Simulation summary

compound	symmetry	system	experiment	functional	remark	result
Ca24Sn3XeO32	P4/mmm, #123	(001) surface	-	r2SCAN	-	surface energy 0.56 J/m²
PtCd4	Im-3m, #229	(110) surface	-	r2SCAN	on (110), nearest to Pt	barrier to splitting gaseous H2 in r2SCAN 0.11 eV; transition-state energy for splitting H2 in r2SCAN 0.11 eV
Cs8Fe8SnSi15O48	P1, #1	gap: HSE06, wavelength: 589, thickness: 500	-	an independent-particle absorption spectrum (r2SCAN+U, shifted to HSE06's gap)	-	calculated height of the onset of absorption above the band gap 0.01 eV; refractive index at 589 nm 1.64; birefringence at 589 nm 0.005
Ba2Zr2Al7Te	P-3m1, #164	-	-	r2SCAN	-	density 4.03 g/cm³; energy above competing phases 83 meV/atom; cohesive energy 4.24 eV/atom; states at Fermi level 0.29 per eV per atom
V4Pt2C3	P-3m1, #164	-	-	r2SCAN	-	volume 10.9 Å³ per atom
Hf4AsN4Te	Pmma, #51	-	-	r2SCAN	-	net magnetic moment 0.00 μB per atom
blossite (copper divanadate)	-	-	ordered moment = 0.84 μB (for Cu, 5 K, neutron powder diffraction)	r2SCAN	-	largest atomic moment 0.65 μB; magnetisation 0.00 T; lead of parallel spins over the best other order -10 meV per magnetic atom
UTe15O48	R-3, #148	-	-	DD-r2SCANH with spin-orbit coupling	-	calculated band gap 3.73 eV
Ta2Te2O9	Pbcn, #60	-	Ta2Te2O9 (P21/c): volume = 14.55 Å³/atom (diffraction)	r2SCAN	-	volume 13.4 Å³ per atom
ThRh3	Pm-3m, #221	-	-	r2SCAN	-	bulk modulus 184 GPa
Cs2Rb6K6Si4Te3F24	R-3m, #166	-	-	r2SCAN	-	volume 23.1 Å³ per atom
NiGe(BO3)2	R-3, #148	-	-	r2SCAN+U	-	formation energy -2.17 eV per atom
β-Hg2MoO4	P21/c	-	-	r2SCAN+rVV10	-	formation energy -1.38 eV per atom
Pt19Ag6Au5B4	P1, #1	-	-	r2SCAN	-	net magnetic moment 0.00 μB per atom
Y15Al4N12	P63/m, #176	-	-	r2SCAN	-	net magnetic moment 0.00 μB per atom
CdMnSn2O7	Cmcm, #63	-	-	r2SCAN	-	volume 11.3 Å³ per atom
NaNbO2	P63/mmc	(0001) surface	-	r2SCAN	-	ionization potential 2.73 eV
Be3TaN3	P-6m2, #187	-	-	HSE06	-	calculated least direct gap 2.49 eV; calculated band gap with spin-orbit coupling 2.04 eV
LiAu14Zn10In3	P63/mmc, #194	H_{i}	-	r2SCAN	-	binding energy of one added H atom -0.60 eV; volume that one added H atom takes up 4.8 Å³; change of the cell's net moment with one H atom added 0.00 μB
Ni2Ga2Al	P-3m1	(11-20) surface, no spin	-	r2SCAN	-	work function 4.79 eV
Hf8Ge3Si5O32	P-4, #81	-	-	r2SCAN	-	density 7.99 g/cm³; energy above competing phases 49 meV/atom; cohesive energy 6.85 eV/atom
Ca3Mg5F16	C2/c, #15	(711) surface	-	r2SCAN+rVV10	-	surface energy 0.74 J/m²
Cr3ZnN	P-4m2, #115	-	-	r2SCAN	-	net magnetic moment 0.00 μB per atom
Ca2Ag17	R-3m	(21-31) surface	-	r2SCAN	-	surface energy 0.90 J/m²
NaBiHf2O6	R3, #146	(10-10) surface	-	r2SCAN	-	surface energy 1.24 J/m²
CuHg3Br7	R-3, #148	-	-	r2SCAN+rVV10	-	density 6.58 g/cm³; energy above competing phases 23 meV/atom; cohesive energy 2.01 eV/atom
GaReO5	P212121, #19	-	-	r2SCAN	-	bulk modulus 8 GPa
Ca4SiTe2	Cc, #9	-	-	HSE06	-	calculated band gap 1.38 eV
Ni5Sb4O15	P3c1, #158	-	-	HSE06	-	volume 10.5 Å³ per atom
Mg2RhSi	P63/mmc	-	-	r2SCAN	-	volume 16.6 Å³ per atom
Mo4RuPd3	P4mm	-	-	PBEsol	-	volume 14.8 Å³ per atom
Ti4Ta3Hg2B12	R-3m, #166	(0001) surface	-	the study of adsorption in HSE06+D4 (starting from r2SCAN's structures)	-	adsorption energy of O by HSE06+D4 2.42 eV